crystal	symmetry	observed	theory	result
Cs2HgTiS4	Fddd	-	r2SCAN+rVV10	mean Bader basin volume (Cs) 38.8 Å³; mean Bader basin volume (Hg) 24.9 Å³; mean Bader basin volume (Ti) 9.9 Å³; mean Bader basin volume (S) 35.3 Å³
lutetium nickel silicide (LuNiSi2)	Cmcm, no. 63	-	DFT (r2SCAN)	elastic constant (C44) 89.3 GPa; elastic constant (C55) 77.7 GPa; elastic constant (C66) 75.0 GPa
Ca-Th-Ga compound CaThGa3	Cmcm, no. 63	-	DFT (r2SCAN)	formation energy -0.7 eV per atom
NaCl-type erbium bismuthide	-	volume 29.59 Å³/atom (diffraction)	r2SCAN+rVV10	volume 30 Å³ per atom
lanthanum rhodium platinum germanide (La2Rh3PtGe4)	P-4m2, no. 115	-	DFT (r2SCAN)	interband ε2 (0.5 eV) 62; interband ε2 (0.75 eV) 54; interband ε2 (1 eV) 43; interband ε2 (1.25 eV) 28; interband ε2 (1.5 eV) 20; interband ε2 (2 eV) 11
silver cobalt palladium fluoride (Ag2CoPdF6)	P-1, no. 2	-	r2SCAN+U	energy above hull 21 meV/atom; density 6.21 g/cm³
strontium titanium tantalum oxide (Sr3Ti2TaO9)	P-3m1, no. 164	-	r2SCAN+U	shear modulus 106 GPa; Young's modulus 267 GPa; Poisson ratio 0.26; density 6.10 g/cm³; hydrostatic bulk modulus 182 GPa; universal anisotropy index 0.05
ruthenium molybdenum germanide (Ru2MoGe)	P4/mmm, no. 123	-	DFT (r2SCAN)	resistivity times mean free path along worst axis 13.9 ×10⁻¹⁶ Ω m²
BiLaO2S	P2_1/m, no. 11	-	DFT (r2SCAN)	distance to the next valence band 0.13 eV
barium palladium germanide (BaPdGe2)	Pmmn, no. 59	-	DFT (r2SCAN)	electrons per atom (filled shells, Ge 4p) 3.0; band centre from the Fermi level (filled shells, Ge 4p) -2.76 eV
Tl3Re2OBr10	I4/mmm	-	r2SCAN+rVV10	energy above hull 49 meV/atom; cohesive energy 3.28 eV/atom; density 6.27 g/cm³; formation energy with spin-orbit coupling -0.697 eV/atom
strontium copper silver silicide (SrCuAgSi2)	I-4m2, no. 119	-	DFT (r2SCAN)	absorption of a small sphere in water (400 to 700 nm) 19 μm²/μm³; absorption of a small sphere in water (700 to 1350 nm) 11 μm²/μm³